Calculated properties

ThOsH₆ (R-3m, rhombohedral) | r2SCAN | computed E_gap 2.42 eV
Sr₂PbSnO₆ (P2₁/c, monoclinic), under an applied pressure of 12 GPa | PBEsol | computed E_gap 1.74 eV
Hf2Mo3Pt (R-3m) | WC | computed E_gap 0.00 eV
B₂Ga₂Al₃P₇ (R3m, rhombohedral), keeping the B₂Ga₂Al₃As₇ lattice | MN15-L | computed E_gap 1.44 eV
Zr₂Ga (I4/mcm, tetragonal) | HISS+SOC | computed E_gap 0.00 eV; vs measured: band gap 0 eV (C16, a metal, no gap)
N (Cmcm, orthorhombic), -1.5% uniaxial strain parallel to [010] | B1WC | computed E_gap 9.12 eV; vs measured: N2 (Pa-3): optical gap 8.5 eV (film, 6 K, VUV absorption)
ScS (P-6m2, hexagonal) | HSE06 | computed E_gap 0.00 eV; vs measured: ScS (Fm-3m): band gap 0 eV (metallic, no gap)
zinc-blende ZnTe, shear strain of +2.25% between the [001] and [110] directions | mBJ | computed E_gap 2.38 eV; vs measured: unstrained ZnTe (cubic, F-43m): band gap 2.26 eV (300 K)